DFT results

Within PBEsol, CaGa (space group Cmcm) (remark: without LO-TO splitting) is found to have a highest Γ-point phonon frequency of 217 cm^-1.
Within r2SCAN, C2SiTi (space group No. 160) is found to have a hole effective mass (harmonic mean over directions) of 1.377 mₑ.
CSi (space group No. 187) was studied in GFN1-xTB (tight binding), where its electronic density of states near the Fermi level (within about 0.2 eV) equals 0.404 states/eV per atom, its ⟨vF⟩ equals 5.698 10⁵ m/s and its E − EZB equals 1372 meV/atom.
Zr (space group Fm-3m) was studied in r2SCAN, where its volume per atom equals 23.3 A^3/atom. Experiment gives Zr (Im-3m) a volume of 23.72 Å³/atom (diffraction).
hexagonal SZn ((11-20)-plane biaxial strain: -3%) was studied in PET-OMat-S+D3(BJ) (machine-learned potential), where its volume per atom equals 18.9 A^3/atom. In the lab, unstrained SZn (P63mc) shows a volume of 19.81 Å³/atom (diffraction).
Within PET-OMAD-S (machine-learned potential), TaNbC (space group P3m1) is found to have a G_VRH of 89.11 GPa, a VRH-averaged elastic modulus E of 234.2 GPa, an elastic modulus C11 of 384.8 GPa, an elastic modulus C12 of 109.5 GPa, an elastic modulus C13 of 132.0 GPa and an elastic modulus C33 of 372.8 GPa.
Within PBEsol, 2H-AgInO2 (space group No. 194) is found to have an elastic modulus C33 of 316.8 GPa, an elastic modulus C44 of 11.51 GPa and a Poisson's ratio (Voigt–Reuss–Hill average) of 0.382.
AgCl6Cs2Sb double perovskite (space group No. 225) was studied in PW91, where its hole effective mass (harmonic mean over directions) equals 0.410 mₑ.
Within PBEsol, C4Ta3Ti (space group No. 65) is found to have a λep of 0.624 and an average distance an electron travels between collisions at 300 K of 5.718 nm.
Within r2SCAN, rock-salt NSc ((001)-plane biaxial strain: +2.25%) is found to have a softest optical mode frequency at q = 0 (negative if unstable) of 226.1 cm^-1.
CdSe3Zn2 (space group No. 119) was studied in TPSS, where its calculated E_gap equals 1.17 eV.
Within PBEsol, iron pyrite (FeS2) is found to have a calculated E_gap of 0.30 eV.
Within r2SCAN, epsilon-H2Hf (space group No. 139) ((001)-plane biaxial strain: +0.8%) is found to have a phonon-limited in-plane resistivity ρab at 300 K of 12.05 uOhm cm, a phonon-induced electrical resistivity in the c direction at 300 K of 12.45 uOhm cm, a λep of 0.213 and an average distance an electron travels between collisions at 300 K of 17.11 nm.
RbS2Y (space group No. 166) was studied in GW (G₀W₀@PBEsol), where its calculated minimum direct energy gap equals 4.369 eV.
PbS2Zn (space group No. 115) was studied in PET-OMAD-S (machine-learned potential) (remark: doubtful: the cell is unstable against strain in DFT), where its elastic modulus C11 equals 64.63 GPa, its elastic modulus C12 equals 30.12 GPa, its elastic modulus C13 equals 49.50 GPa, its elastic modulus C33 equals 85.46 GPa and its elastic modulus C44 equals -41.60 GPa.
zincite (OZn) ((0001)-plane biaxial strain: +0.5%) was studied in PBEsol, where its isotropic aggregate VS equals 2.644 km s⁻¹ and its θD^el equals 389.4 K. When unstrained OZn (P63mc) is measured, the transverse speed of sound is 2945 m/s, or 2.945 km/s (single crystal, thickness shear mode). When unstrained OZn (wurtzite, P63mc) is measured, the Debye temperature is 416 K (extrapolated to 0 K).